Simulation summary

When the rhombohedral ScAlN$_2$(11$\bar{2}$0) surface (R$\bar{3}$m, no. 166) (9.2 Å film) is calculated with PET-MAD-S 1.6 (machine-learned potential), the surface energy σ is 2.92 J/m^2.
When an isolated sheet of monoclinic HfSnS$_2$Se$_2$ (P2/m, no. 10) (1 layer) is calculated with HSE06, the electron affinity χ is 6.19 eV.
When the (001) surface of ZrTiO4 (P21) (10.3 Å film) is calculated with PBE, the surface energy σ is 2.09 J/m^2.
We ran r2SCAN on tetragonal KNa$_3$In$_4$Te$_8$ (P422, no. 89) and found that its directional harmonic mean hole mass ⟨1/m$_h$*⟩⁻¹ is 0.545 m0 and its mixing energy relative to KInTe$_2$ and NaInTe$_2$ in the I4/mcm structure is 3.218 meV/atom.
We ran LDA on the Mg$_{Zn}$ defect (12-fold site) in gamma-Ag$_5$Zn$_8$ (1 in 16) (remark: doubtful: the k-mesh, or the interpolation on it, may be too coarse) and found that its density of states within about 0.4 eV of the Fermi energy is 0.196 states/eV per atom.
When a (110)-oriented slab of hafnium carbide (about 10 Å thick, with S for the outermost C) is calculated with LDA, the mean distance to the closest neighbouring atom is 2.227 Å, the thickness t measured between outermost atomic centres is 9.012 Å and the nearest-neighbour separation between a substitutional atom and the host film is 2.369 Å.
When a (100)-oriented slab of lithium vanadium oxyfluoride (about 9 Å thick (on the ordered crystal's own axes), with Ni for the outermost V) is calculated with PBEsol, the work function Φ is 3.78 eV.
We ran PBE on the orthorhombic Pb$_2$SnSe$_2$Te(010) surface (Imm2, no. 44) (9.3 Å film) and found that its calculated minimum direct band gap is 0.548 eV.
When the ThCr2Si2-type BaNi$_2$As$_2$(101) surface (11.6 Å film) is calculated with PET-OMat-S (machine-learned potential), the surface energy σ is 0.51 J/m^2.
When an isolated sheet of monoclinic NbWO$_4$ (Cm, no. 8) (1 layer) is calculated with LDA, the density of states within about 0.2 eV of the Fermi energy is 0.326 states/eV per atom.
When the trigonal Ge$_3$Si(11$\bar{2}$0) surface (P3m1, no. 156) (5.9 Å film, hydrogen-capped) is calculated with PBEsol, the film thickness t between the outermost non-hydrogen atom centers is 3.942 Å and the smallest separation between two non-hydrogen atoms is 2.390 Å.
When the Li$_{i}$[0] defect in rock-salt lead telluride (Fm$\bar{3}$m, no. 225) (32-atom cell) is calculated with PBEsol, the calculated largest eigenvalue gap in the neighborhood of the Fermi level is 0.519 eV and the calculated E$_{LUMO}$ − E$_{HOMO}$ is 0.000 eV. Experimentally, undoped PbTe (rock salt, Fm-3m) has a band gap of 0.19 eV (4 K, earlier experiment).
We ran r2SCAN on the Ti$_{Hf}$[0] defect in trigonal HfTi$_2$N$_3$ (P$\bar{3}$m1, no. 164) (24-atom cell) and found that its mean outward relaxation of the nearest neighbours around the defect is -0.020 Å and its maximum atomic displacement in the host lattice is 0.048 Å.
We ran r2SCAN on a sheet of SnBiSbTe4 (R3m) (1 layer) (remark: doubtful: it includes the strain energy of another functional's geometry) and found that its formation energy from the elements is -0.21 eV per atom.
When the Al$_{Si}$ defect in rhombohedral Mg$_2$GeSiO$_6$ (R3, no. 146) (1 in 4) is calculated with PBE, the total spin magnetic moment of the cell is 0.997 μB and the max. atomic spin moment m$_s$ is 0.060 μB.
We ran RPBE on the tetragonal zirconia(100) surface (9.0 Å film) and found that its calculated energy gap is 2.92 eV. Experiment gives bulk ZrO2 (tetragonal, P42/nmc) a band gap of 5.8 eV.